## CaZn2P2 (P-3m1)
r2SCAN meta-GGA results
remark: without LO-TO splitting
highest phonon wavenumber at q = 0 (without LO–TO splitting): 303 cm^-1

## NaScF4 (P31)
r2SCAN meta-GGA results
spontaneous polarization: 4.0 μC/cm²
barrier height for polarisation switching, upper bound: 2.2 meV atom⁻¹
upper bound on the polar well depth: 2.2 meV atom⁻¹
intrinsic coercive field Ec (upper bound): 11.4 MV/cm
total-energy difference E(nonpolar reference) − E(polar): 2.2 meV atom⁻¹

## CsFe2Se3 (Cmcm), at 300 K
r²SCAN+rVV10 results
50% quantile of the κL-weighted phonon frequency distribution: 41 cm^-1
90% quantile of the κL-weighted phonon frequency distribution: 168 cm^-1

## B20 RhSi (P213), electrons
r²SCAN with spin–orbit coupling results
remark: The undoped crystal's own electrons and holes change the coefficient by 10 μV/K or more up to 10²⁰ per cm³ at 300 K, up to 10²¹ at 600 K and up to 10²¹ at 900 K, and the second set's often at heavier doping and lower temperature too. Those values, of which some even have their sign reversed, hang on the overlap, and on giving electrons and holes the same relaxation time. HSE06 gives these bands no gap
thermopower at 300 K for a doping level of 1e+18 cm⁻³: 15 μV/K
thermopower at 300 K for a doping level of 1e+19 cm⁻³: 15 μV/K
thermopower at 300 K for a doping level of 1e+20 cm⁻³: 12 μV/K
thermopower at 300 K for a doping level of 1e+21 cm⁻³: -22 μV/K

## MgFe(SeO4)2 (I-4m2)
HSE06 hybrid DFT results
electronic contribution to the dielectric constant: 3.14
index of refraction: 1.77
double refraction: 0.116
below-bandgap Fresnel reflectance: 0.077
electronic polarisability: 13.9 Å³ per formula unit

## Rb2SeCl6 (Fm-3m), negative charge carriers (e⁻)
HSE06 with spin–orbit coupling results
peak thermoelectric power factor per relaxation time at 300 K: 12 ×10¹⁰ W/(m K² s)
peak thermoelectric power factor per relaxation time at 600 K: 29 ×10¹⁰ W/(m K² s)
peak thermoelectric power factor per relaxation time at 900 K: 42 ×10¹⁰ W/(m K² s)

## rhodium(III) sulfide (Rh2S3) (R-3c), at 600 K
r2SCAN meta-GGA results
phononic part of the thermal conductivity for heat flow along the crystallographic a axis: 12 W/mK
lattice contribution to the b-axis thermal conductivity: 12 W/mK
κL along c: 13 W/mK

## ordered Mg0.5Zn0.5O (I-42d), at 300 K
r2SCAN meta-GGA results
50% quantile of the κL-weighted phonon frequency distribution: 70 cm^-1
90% quantile of the κL-weighted phonon frequency distribution: 164 cm^-1

## Ba4PdP2 (I-42d), at 300 K
r²SCAN+rVV10 results
frequency at 50% cumulative lattice thermal conductivity for 100 nm grains: 35 cm^-1
frequency at 90% cumulative lattice thermal conductivity for 100 nm grains: 92 cm^-1

## rock-salt MgS (Fm-3m)
r2SCAN meta-GGA results
hole Fröhlich coupling constant: 2.4
electron Fröhlich coupling constant: 1.3

## Cu2CdSiTe2S2 (C2)
r2SCAN meta-GGA results
mean Cu on-site force constant: 57 N/m
mean Cd on-site force constant: 79 N/m
mean Si on-site force constant: 215 N/m
mean Te on-site force constant: 132 N/m
mean S on-site force constant: 146 N/m

## platinum(II) sulfide (PtS) (P42/m), hole-type charge carriers
r²SCAN with spin–orbit coupling results
remark: The undoped crystal's own electrons and holes change the coefficient by 10 μV/K or more up to 10¹⁹ per cm³ at 600 K and up to 10²⁰ at 900 K, and the second set's often at heavier doping and lower temperature too. Those values, of which some even have their sign reversed, hang on the gap, and on giving electrons and holes the same relaxation time. r2SCAN usually makes a gap too narrow. HSE06 gives these bands a gap of 1.19 eV
thermopower at 600 K for a doping level of 1e+18 cm⁻³: -29 μV/K
thermopower at 600 K for a doping level of 1e+19 cm⁻³: 385 μV/K
thermopower at 600 K for a doping level of 1e+20 cm⁻³: 379 μV/K
thermopower at 600 K for a doping level of 1e+21 cm⁻³: 190 μV/K

## vacancy-ordered double perovskite cesium hexachloroplatinate
r²SCAN+rVV10 results
remark: without LO-TO splitting
highest phonon wavenumber at q = 0 (without LO–TO splitting): 333 cm^-1
observed: highest zone-centre phonon = 335 cm⁻¹ (powder, Raman)

## AgScS2 (P-3m1), holes
r²SCAN with spin–orbit coupling results
remark: The undoped crystal's own electrons and holes change the coefficient by 10 μV/K or more up to 10¹⁸ per cm³ at 900 K, and the second set's often at heavier doping and lower temperature too. Those values hang on the gap, and on giving electrons and holes the same relaxation time. r2SCAN usually makes a gap too narrow. HSE06 gives these bands a gap of 1.91 eV
thermopower at 300 K for a doping level of 1e+18 cm⁻³: 533 μV/K
thermopower at 300 K for a doping level of 1e+19 cm⁻³: 346 μV/K
thermopower at 300 K for a doping level of 1e+20 cm⁻³: 212 μV/K
thermopower at 300 K for a doping level of 1e+21 cm⁻³: 97 μV/K

## melilite-type Ho2Be2SiO7
r2SCAN meta-GGA results
remark: signs depend on the cell's orientation
d14: 6.5 pC/N
d36: 3.2 pC/N

## lanthanum lutetium oxide (LaLuO3) (R-3), at 600 K
r2SCAN meta-GGA results
lattice thermal conductivity: 3.2 W/mK
isotope-pure lattice thermal conductivity (LTC): 3.2 W/mK
lattice thermal conductivity at a grain size of 100 nm: 2.4 W/mK
phononic thermal diffusivity: 1.3 mm²/s
CV: 2.55 MJ/(m³ K)
heat-capacity-weighted relative anharmonic linewidth (% of phonon frequency): 5.9